Computed values

We ran r2SCAN on Sr5In3 (I4/mcm) and found that its saturation magnetic polarisation J_s is 0.011 T and its spin polarization P at the Fermi energy is 24 %. We ran r2SCAN on the scandium zirconium fluoride ScZrF6 (Fm-3m, #225) and found that its saturation magnetic polarisation J_s is 0.083 T and its spin polarization P at the Fermi energy is 100 %. When the La-Co-Ag compound La4CoAg2 (C2/m, #12) is calculated with r2SCAN, the saturation magnetic polarisation J_s is 0.058 T and the spin polarization P at the Fermi energy is 15 %. When Cu12Mo3O16(SO4)5 (Pm) is calculated with r2SCAN, the saturation magnetic polarisation J_s is 0.035 T. When the Nb-Co-Zn compound NbCoZn (P-62m, #189) is calculated with r2SCAN, the saturation magnetic polarisation J_s is 0.027 T and the spin polarization P at the Fermi energy is 12 %. When NaGdBr4 (P-1) is calculated with r²SCAN+rVV10, the saturation magnetic polarisation J_s is 0.46 T. When the rubidium cerium copper fluoride RbCeCu2F8 (I422, #97) is calculated with r²SCAN+U, the saturation magnetic polarisation J_s is 0.064 T. We ran r²SCAN+rVV10 on C26H24CuF2N4O8 (P-1, #2) and found that its saturation magnetic polarisation J_s is 0.019 T. When the Fe-Rh-Ir compound Fe6Rh5Ir (Immm, #71) is calculated with r2SCAN, the saturation magnetic polarisation J_s is 1.92 T and the spin polarization P at the Fermi energy is -82 %. When ScZr2Au (P4mm) is calculated with r2SCAN, the saturation magnetic polarisation J_s is 0.11 T and the spin polarization P at the Fermi energy is 5 %. When Co2Ni2Pt3 (C2/m) is calculated with r2SCAN, the saturation magnetic polarisation J_s is 0.86 T and the spin polarization P at the Fermi energy is -62 %. We ran r2SCAN on the yttrium platinum germanide Y2PtGe2 (C2/m, #12) and found that its saturation magnetic polarisation J_s is 0.036 T and its spin polarization P at the Fermi energy is 50 %. When KCdPuTe3 (Cmcm) is calculated with r²SCAN+rVV10, the saturation magnetic polarisation J_s is 0.28 T. We ran r2SCAN on the gallium chromium vanadium selenide GaCr2V2Se8 (Imm2, #44) and found that its saturation magnetic polarisation J_s is 0.38 T and its spin polarization P at the Fermi energy is 99 %. When the iron cobalt silicide Fe3Co3Si2 (R3m, #160) is calculated with r2SCAN, the saturation magnetic polarisation J_s is 1.48 T and the spin polarization P at the Fermi energy is 100 %. In experiments on Fe1.5Co1.5Si (alloy, Fm-3m), the saturation moment per atom is 1.405 μB (1.8 K, SQUID magnetometry). We ran r²SCAN+rVV10 on the cesium uranium plutonium telluride Cs2U2PuTe6 (C2/m, #12) and found that its saturation magnetic polarisation J_s is 0.24 T.